Q: What does PET-MAD-S 1.6+D3(BJ) (machine-learned potential) give for aluminium chloride in C2/m, #12?
A: The average volume per atom is 22 A^3/atom.
As measured, it has a volume of 22.09 Å³/atom (diffraction).

Q: What does PET-OMAD-S (machine-learned potential) give for Al3NSb2 in P3m1?
A: The average volume per atom is 22 A^3/atom.

Task: estimate the PET-OMat-S+D3(BJ) (machine-learned potential) result for wurtzite HgS.
Answer: average volume per atom 26 A^3/atom
Measurements on HgS (F-43m) find a volume of 25.05 Å³/atom (diffraction).

Q: What does r2SCAN give for tetragonal Ag<sub>2</sub>Sb<sub>2</sub>Te<sub>3</sub>Se in I4/mmm, no. 139?
A: The average volume per atom is 27 A^3/atom.

Task: estimate the GFN1-xTB (tight binding) result for GeSi3 in C2/m.
Answer: average volume per atom 23 A^3/atom

Q: What does WC give for trigonal ZrCo<sub>6</sub>Si<sub>4</sub>Ge<sub>2</sub> in P3m1, no. 156?
A: The average volume per atom is 12 A^3/atom.

Task: estimate the PET-OMAD-S (machine-learned potential) result for monoclinic Nb<sub>4</sub>C<sub>4</sub>N in Cm, no. 8.
Answer: average volume per atom 12 A^3/atom

Task: estimate the PET-OMat-S (machine-learned potential) result for Si6Ge5C in P1.
Answer: average volume per atom 20 A^3/atom

Q: What does PBE give for tetragonal Cs<sub>3</sub>RbCl<sub>2</sub>Br<sub>2</sub> in I4/mmm, no. 139?
A: The average volume per atom is 46 A^3/atom.

Q: What does GFN1-xTB (tight binding) give for Bi4TeSe5 in R3m?
A: The average volume per atom is 26 A^3/atom.

Task: estimate the PBE result for B2 MgAg in Pm-3m, no. 221.
Answer: average volume per atom 19 A^3/atom
As measured, MgAg (Pm-3m) has a volume of 16.85 Å³/atom (diffraction).

Q: What does PET-OMat-S+D3(BJ) (machine-learned potential) give for triclinic Cd<sub>4</sub>Hg<sub>2</sub>SSe<sub>5</sub> in P1, no. 1?
A: The average volume per atom is 28 A^3/atom.

Q: What does LDA give for tetragonal Pb<sub>4</sub>Sn<sub>4</sub>S<sub>4</sub>Te<sub>3</sub>Se in I4/mmm, no. 139?
A: The average volume per atom is 27 A^3/atom.

Q: What does TPSS give for CaMoO4 in I41/amd?
A: The average volume per atom is 15 A^3/atom.
Experiment gives CaMoO4 (I41/a) a volume of 12.98 Å³/atom (diffraction).

Q: What does EAM (force field) give for CsCl-type MgAu?
A: The average volume per atom is 19 A^3/atom.
In experiments on it, the volume is 17.48 Å³/atom (diffraction).

Task: estimate the PET-OMat-S (machine-learned potential) result for trigonal In<sub>3</sub>Al<sub>2</sub>GaN<sub>6</sub> in P31m, no. 157.
Answer: average volume per atom 13 A^3/atom